| formula | symmetry | system | functional | remark | calculated band gap [eV] | experiment |
|---|---|---|---|---|---|---|
| ZB gallium arsenide | - | - | HSE06@PBE | - | 1.25 | band gap = 1.43 eV (bulk) |
| quartz (silica) | P3_221, trigonal | - | WC | - | 5.87 | band gap = 9.0 eV (quartz, approximate) |
| PbSe (lead selenide) | - | (110)-oriented slab, about 13 Å thick, with Sn for the outermost Pb | r2SCAN+rVV10 | - | 1.00 | - |
| IrO2 (iridium oxide) | - | (001)-oriented slab, about 10 Å thick | HSE06 | - | 0.00 | - |
| B2 TiFe | - | - | r²SCAN | - | 0.00 | band gap = 0 eV (CsCl type, a metal, no gap) |
| HfTi2GeO8 | C222, orthorhombic | - | RPBE | - | 2.50 | - |
| NbNO | I4_1md, tetragonal | - | HSE06@PBE | - | 2.47 | NbNO (P21/c): optical gap = 2.1 eV (at an unstated temperature, on a film) |
| rock-salt barium sulfide | Fm-3m, cubic | (001)-oriented surface, 16.1 Å film | HSE06@PBE | - | 3.02 | bulk BaS (NaCl type, Fm-3m): band gap = 3.81 eV (single crystal, 2 K, indirect, X conduction band to Gamma valence band) |
| YSc4AlN6 | C2/m, monoclinic | - | r²SCAN | - | 0.61 | - |
| In4GaAlP6 | Cm, monoclinic | - | HSEsol | - | 1.57 | - |
| Mn2PAsS6 | Cm | - | rev-vdW-DF2 | - | 0.00 | - |
| TiWCr2C2 | P4mm, tetragonal | (110)-oriented surface, 6.4 Å film | GGA-PBEsol | doubtful | 0.00 | - |
| ThCl4 (thorium tetrachloride) | I4_1/amd, tetragonal | (110)-oriented surface, 11.9 Å film | r²SCAN | - | 4.09 | - |
| GaSe | P-6m2 | sheet, 1 layer | PBE0@PBE | - | 3.55 | GaSe (trilayer, P-6m2): band gap = 2.3 eV (few layers, film, 3 layers, scanning tunnelling spectroscopy) |
| GaAlAs2 | P3m1, trigonal | - | r²SCAN | - | 1.20 | - |
| Na2In3Pb3 | Pmmm, orthorhombic | - | PBE+D3(BJ) | - | 0.00 | - |
| Cs2CaZnBr6 | Fm-3m, cubic | (110)-oriented surface, 15.7 Å film | LDA | - | 2.49 | - |
| Cd2InGa3S8 | C2, monoclinic | - | PBE0 | - | 2.86 | - |
| LiBeP | P4/nmm, tetragonal | (100)-oriented surface, 3.6 Å film | HSE06@PBE | - | 2.50 | - |
| Cd3ZnTe3Se | R3m | - | HSE06 | - | 1.36 | - |
| InSc2N3 | Immm, orthorhombic | - | optB88-vdW | - | 1.16 | - |
| wurtzite zinc sulfide | P6_3mc, hexagonal | (11-20)-oriented surface, 7.7 Å film | GGA-PBE | - | 2.65 | bulk ZnS (2H, P63mc): band gap = 3.91 eV (2 K, gap at Gamma) |
| GeO2 | P43212 | - | HSE06 | - | 5.33 | GeO2 (rutile, P42/mnm): band gap = 4.68 eV |
| Pb3SnO4 | Pmm2, orthorhombic | 2D slab, 2 layers | HSE06@PBE | - | 2.24 | - |